First-principles data

Li2MnSnO4 (space group P4122) was studied in r²SCAN+U, where its volume equals 10.4 Å³ per atom. Within r²SCAN+rVV10, Al2 Na1 P3 Sn1 (space group R3m, rhombohedral) is found to have a volume of 22.6 Å³ per atom. Within r²SCAN, YHf2Re6 (space group P63/mmc) is found to have a volume of 17.6 Å³ per atom. As4 Cs2 In2 K2 Mg1 (space group Pban, orthorhombic) was studied in r²SCAN+rVV10, where its volume equals 31.5 Å³ per atom. Within r²SCAN, Li29Mg2O(CN2)15(NH2) (space group Cm) is found to have a volume of 11.8 Å³ per atom. Within r²SCAN+rVV10, Cs2 Ni1 Te3 (space group Cmcm, orthorhombic) is found to have a volume of 39.2 Å³ per atom. Within r²SCAN+rVV10, Ga2 Hf1 S4 (space group P3m1, trigonal) is found to have a volume of 22.1 Å³ per atom. Ca16 Co1 O64 Y31 (space group R-3m, rhombohedral) was studied in r²SCAN, where its volume equals 15.6 Å³ per atom. Within LDA, Ca2 Cu1 Si3 Sr1 Zn2 (space group Cmcm, orthorhombic) is found to have a volume of 20.4 Å³ per atom. Al2 Os1 Ru1 Si1 (space group I4mm, tetragonal) was studied in r²SCAN, where its volume equals 13.2 Å³ per atom. Within r²SCAN, In1 La5 N4 (space group P6_3/mmc, hexagonal) is found to have a volume of 21.2 Å³ per atom. hexagonal GaTe (space group P6_3/mmc, hexagonal) was studied in r²SCAN+rVV10, where its volume equals 30.3 Å³ per atom. Experiment gives GaTe (C2/m) a volume of 29.94 Å³/atom (diffraction). Within HSE06, C37 Si35 (space group P3m1, trigonal) is found to have a volume of 10.1 Å³ per atom. Na2 O3 Si1 (space group Cmc2_1, orthorhombic) was studied in r²SCAN, where its volume equals 12.7 Å³ per atom. Experiment gives it a volume of 12.58 Å³/atom (diffraction). MgIrGe (space group Pnma) was studied in r²SCAN, where its volume equals 16.3 Å³ per atom. IrTl (space group P4/mmm) was studied in r²SCAN+rVV10, where its volume equals 17.7 Å³ per atom. Within r²SCAN, B4 W1 (space group P6_3/mmc, hexagonal) is found to have a volume of 8.3 Å³ per atom. Within r²SCAN, Ti6C5O (space group P4/mmm) is found to have a volume of 10.1 Å³ per atom. Ba4GeO3 (space group Cmcm) was studied in r²SCAN, where its volume equals 24.2 Å³ per atom. Ba3 O4 Ra1 (space group Pm-3m, cubic) was studied in r²SCAN, where its volume equals 21.9 Å³ per atom. Within r²SCAN, Ge1 Rh3 Te1 Zn1 (space group P4/nmm, tetragonal) is found to have a volume of 17.4 Å³ per atom. Bi16 Co2 Cu4 Li4 Mg7 Ni12 (space group R-3m, rhombohedral) was studied in r²SCAN, where its volume equals 19.8 Å³ per atom. Ag2AuSn (space group Pmmn) was studied in GGA-PBEsol, where its volume equals 18.2 Å³ per atom. Li2BaSnSe4 (space group I-42m) was studied in r²SCAN, where its volume equals 27.3 Å³ per atom.